According to B3PW91, In3BP4 (Amm2) has a calculated smallest direct gap of 1.095 eV. At the DD-PBE0 level, orthorhombic I (Cmce) shows a calculated smallest direct gap of 1.631 eV. Experiment gives I (Cmce) a band gap of 1.25 eV (bulk crystalline iodine). At the M06-SX level, Pb3SnTe4 (C2/m) (ε_biax = +1% in the (001) plane) shows a calculated smallest direct gap of 1.029 eV. According to rev-vdW-DF2, CdGeI4 (C2/m) has a calculated smallest direct gap of 2.187 eV. According to GW (G₀W₀@r²SCAN), SeO3 (P-421c) (at 6 GPa) has a calculated smallest direct gap of 5.101 eV. At the B3PW91 level, ordered MgTe0.2Se0.8 (Immm) (ε_biax = -1% in the (100) plane) shows a calculated smallest direct gap of 2.192 eV. According to r2SCAN, SnPtS4 (P-4m2) (+1% uniaxial deformation along [001]) has a calculated smallest direct gap of 1.819 eV. According to HSE06, Na2Se (Pn-3m) has a calculated smallest direct gap of 2.278 eV, an elastic constant C11 of 12.11 GPa, an elastic constant C12 of 14.98 GPa and an elastic constant C44 of 3.72 GPa. At the DD-RSH-CAM+SOC level, SnPt2S3Se3 (P3m1) shows a calculated smallest direct gap of 1.531 eV. According to MS0, LiNbRhAl (F-43m) has a calculated smallest direct gap of 0.886 eV. At the r2SCAN level, Ca2MgMoO6 (P-1) (lattice fixed to that of Sr2MgMoO6) shows a calculated smallest direct gap of 2.656 eV. According to HSE06, ordered CsRbCuP0.5As0.5 (Pm) has a calculated smallest direct gap of 1.679 eV. At the DD-r²SCANH level, MgSbS2I (C2/m) (lattice fixed to that of MgSbSe2I) shows a calculated smallest direct gap of 2.066 eV. According to rev-vdW-DF2, HfSn4Se10 (P-3m1) (-1.5% uniaxial deformation along [1-100]) has a calculated smallest direct gap of 0.721 eV. At the LDA level, Cs3TaO2S2 (Imm2) shows a calculated smallest direct gap of 2.810 eV. At the HSE06 level, InSbTe2 (C2/m) shows a calculated smallest direct gap of 0.807 eV. At the HSE06 level, ZnCdHg4S2Se4 (Cm) shows a calculated smallest direct gap of 0.698 eV. At the r²SCAN50 level, SrNa2S2 (P-3m1) shows a calculated smallest direct gap of 6.448 eV. At the HSE06 level, Ba2OSe (P4/nmm) shows a calculated smallest direct gap of 3.105 eV. At the HSE06+D3 level, C16H4Cl4N4 (P-1) shows a calculated smallest direct gap of 2.388 eV. At the LAK level, Sc2GeO4 (Fd-3m) (at 16 GPa) shows a calculated smallest direct gap of 2.467 eV. According to MS-B86bl, ordered Mg0.25Zn0.75S0.75Te0.25 (P3m1) (strained +6.75% in shear between [0001] and [1-100]) has a calculated smallest direct gap of 0.704 eV. According to LDA, Ba3V2O8 (R-3m) (+2% biaxial strain in the (0001) plane) has a calculated smallest direct gap of 3.891 eV. Experimentally, unstrained Ba3V2O8 (R-3m) has a band gap of 3.57 eV (powder, UV-vis diffuse reflectance). At the HSE06 level, ordered Cd0.6Mg0.4Se0.8Te0.2 (Imm2) shows a calculated smallest direct gap of 1.684 eV and a hole mass (harmonic mean over directions) of 0.494 m_e.